orthorhombic Mg3ZnSe4 (Pmn2_1), (010) surface plane by r2SCAN meta-GGA → surface formation energy 0.4 J/m2
cubic Zn4Te3Se (P-43m), interstitial Al by the study of a defect (r²SCAN+rVV10, against HSE06's band edges) → defect formation energy (DFE) with E_F at the center of the band gap, under defect-favoring growth conditions 2.54 eV, ΔE_f of the interstitial (E_F at mid-gap, μ of the pure element) 2.43 eV
LuPt2Cu3 (R3m), (01-15) surface by r²SCAN+rVV10 → surface formation energy 2.0 J/m2
cubic Sc3GaO (Pm-3m), (110) surface plane by r2SCAN meta-GGA → workfunction 2.8 eV
orthorhombic Ti2Ni3Rh3 (Pmmm) by r2SCAN meta-GGA → bulk elastic modulus 223 GPa
sulvanite-type Cu3VTe4, (100) surface plane by r2SCAN meta-GGA → surface formation energy 0.4 J/m2
zinc-blende GaN (F-43m) by r²SCAN+rVV10 → density 6.15 g/cm3, energy above the lowest-energy combination of other phases 7 meV atom⁻¹, E_coh 4.62 eV per atom; vs measured: density = 6.095 g/cm³ (zincblende); GaN (wurtzite, P63mc): cohesive energy = 4.64 eV per atom
triclinic BaCuO2(O2) (P-1) by r²SCAN+U → shear modulus 17 GPa, modulus of elasticity 46 GPa
monoclinic Al4TiO8 (C2/m), Mn on the Al site by the study of a defect (r²SCAN, against HSE06's band edges) → defect formation energy (DFE) with E_F at the center of the band gap, under defect-favoring growth conditions -0.44 eV
pyrochlore Tb2Ti2O7, (331) surface plane by r2SCAN meta-GGA → surface formation energy 1.3 J/m2
orthorhombic ScAsTe (Pnma) by HSE06 hybrid DFT → calculated direct band gap 0.58 eV, calculated band gap including spin-orbit coupling 0.47 eV
ThNF (R-3m), start: r²SCAN by G0W0 from r²SCAN → minimum over k of E_c(k) − E_v(k) in r2SCAN-based G0W0 3.82 eV, r2SCAN-based G0W0 direct–fundamental gap difference 0.00 eV; vs measured: band gap = 3.0 eV (approximate experimental value)